Calculated properties

r2SCAN gives tetragonal PdO a cell volume per atom of 12.5 Å3/atom. As measured, it has a volume of 12.23 Å³/atom (diffraction).